Simulation summary

Q: What does DFT-r2SCAN give for rhombohedral HfN5Ti2W2 (R3m)?
A: The formation energy per atom is -1.10 eV atom⁻¹.

Q: What does DD-r2SCANH give for triclinic C3F6 (P-1)?
A: The calculated minimum direct band gap is 10.14 eV.

Task: estimate the DFT-HSE06 result for rhombohedral Ca2I6LiNa (R3).
Answer: formation energy per atom -1.67 eV atom⁻¹

In the lab, unstrained Pt3Ti (Pm-3m) shows a volume of 14.80 Å³/atom (diffraction).
Task: estimate the DFT-PBEsol result for L12 Pt3Ti (-1% uniaxial strain along [001]).
Answer: average volume per atom 14.8 Å³/atom